| formula | space group | case | method | result | experiment |
|---|---|---|---|---|---|
| (112)-oriented Ag4O3 surface | I41/amd | - | r2SCAN | vacuum work function 5.55 eV | - |
| Cu16Cd7ZnO32 | I-4 | - | r²SCAN+U | G-modulus 56 GPa; elastic modulus (E) 149 GPa | - |
| CuPdS2 | Pmna | - | r²SCAN+rVV10 | net spin moment 0.00 μB per atom | - |
| (230)-oriented AgZn2GaO4 surface | Pmn21 | - | r2SCAN | γ_surf 0.88 J/m2 | - |
| Ta4SiC2 | Cmcm | - | r2SCAN | G-modulus 126 GPa; elastic modulus (E) 326 GPa | - |
| (203)-oriented HfNb6Mo2 surface | C2/m | - | r2SCAN | vacuum work function 4.52 eV | - |
| rubidium-intercalated graphite (RbC8) | - | (001) face | the study of adsorption in HSE06 (starting from r²SCAN's structures) | O adsorption energy (HSE06) 1.809 eV | - |
| Cd2OS | Pna21 | - | r2SCAN | high-frequency dielectric constant ε_∞ (r2SCAN) 5.73 | - |
| AgCu7P8N16 | I-4 | (100) surface | PBEsol | γ_surf 1.64 J/m2 | - |
| K2Cu2Te5 | Cmcm | - | r2SCAN | V/N 29.9 Å^3/atom | - |
| (110)-oriented Zr24P8H surface | P2 | - | r²SCAN+rVV10 | γ_surf 2.10 J/m2 | - |
| IrBiSb | P21/c | - | r2SCAN | bulk modulus K 115 GPa | - |
| (100)-oriented WMoNiP3 surface | C2/m | - | RPBE | RPBE adsorption energy of H -0.38 eV; RPBE adsorption energy of N 0.09 eV; RPBE adsorption energy difference E_ads(H) − E_ads(N) -0.467 eV | - |
| U3Ni4Si4 | Immm | - | r2SCAN | max. atomic moment 2.13 μB; magnetic polarization J 0.01 T; absolute DOS spin polarization at E_F 4 %; energy gain of the FM state over the most stable alternative spin configuration -26 meV per magnetic atom | - |
| monoclinic yttrium(III) oxide | C2/m | - | r2SCAN | elongation of the Wulff shape 1.033; Wulff shape flatness 1.27; percentage of total facet area from the dominant form in the equilibrium morphology 27 %; surface energy weighted by Wulff facet area fractions 1.10 J/m2; energy of formation of a 5 nm nanocrystal -3.710 eV atom⁻¹; equilibrium morphology sphericity 0.88 | mean surface energy = 2.78 J/m² (monoclinic, surface enthalpy) |
| Sn5Se7 | C2/m | - | r2SCAN | E_form -0.41 eV atom⁻¹ | - |
| Sc5GaS4 | I4/m | - | r²SCAN+rVV10 | V/N 18.2 Å^3/atom | - |
| NbSi | Pnma | - | r2SCAN | elongation of the Wulff shape 1.26; Wulff shape flatness 1.09; percentage of total facet area from the dominant form in the equilibrium morphology 44 %; surface energy weighted by Wulff facet area fractions 1.535 J/m2; energy of formation of a 5 nm nanocrystal -0.394 eV atom⁻¹; equilibrium morphology sphericity 0.90 | - |
| SrMg2P2 | P-3m1 | - | r²SCANh | theoretical min. direct gap 3.11 eV; ρ 2.84 g/cm³; energy above the convex hull of competing phases -127 meV/atom | - |
| Ti5Rh | P4/mmm | - | r2SCAN | E_form -0.28 eV atom⁻¹ | - |
| Y2SiTe | R-3m | - | r2SCAN | G-modulus 42 GPa; elastic modulus (E) 102 GPa | - |
| (110)-oriented Gd3GaO6 surface | Cmc21 | - | RPBE | RPBE adsorption energy of H 0.93 eV | - |
| In2SbP | P-4m2 | - | HSE06+D3 | theoretical E_gap 0.53 eV | - |
| spinel zinc iron oxide | - | - | r²SCAN+U | G-modulus 75 GPa; elastic modulus (E) 198 GPa | shear modulus = 62.5 GPa (single crystal, Hill average of ultrasonic elastic constants of Watanabe et al.) |